Simulation summary

Within DFT-PBE, NaLiSbNbS6 (space group #146) is found to have an a-axis length of 6.367 Å, a lattice parameter c of 21.75 Å, a density of 2.850 g/cm3, a nearest-neighbor distance averaged over all atoms of 2.486 Å, a minimum distance from S to its nearest neighbors of 2.360 Å and a longest S bond length in the first coordination shell of 2.961 Å.

Within r2SCAN+rVV10, ZnLa2TiO6 (space group #148) (remark: doubtful: it includes the strain energy of another functional's geometry) is found to have a formation energy of -3.4 eV/atom.

Within DFT (LDA), fcc titanium is found to have a mean atomic volume of 16 Å^3/atom. Measurements on Ti (P63/mmc) find a volume of 17.66 Å³/atom (diffraction).

Within GW (G₀W₀@PBE), RbAu3Se2 (space group #164) (+1.2% equibiaxial strain in (0001)) is found to have a calculated energy gap of 1.7 eV.

NiAs-type chromium antimonide was studied in r2SCAN+rVV10, where its mean density of states in a window of roughly ±0.2 eV centred on E_F equals 0.420 states/eV per atom, its spin polarisation in the vicinity of the Fermi level equals 69.66 % and its maximum spin magnetic moment on a single atom equals 3.269 μB. Experimentally, CrSb (P63/mmc) has an ordered moment of 2.7 μB (B8_1 (NiAs type), for Cr, given as 2S, below Neel point, neutron diffraction).

Within DFT-PBEsol, TiSn3O6 (space group #123) is found to have an a-axis length of 3.993 Å, a lattice parameter c of 7.930 Å, a density of 6.567 g/cm3 and a nearest-neighbor distance averaged over all atoms of 2.120 Å.

LiGaSe2 (space group Ima2) was studied in SevenNet-l3i5 (machine-learned potential), where its formation energy equals -0.9 eV/atom.

Within DFT-PBE, Na2Sb2O3Se (space group #44) is found to have a mean atomic volume of 20 Å^3/atom.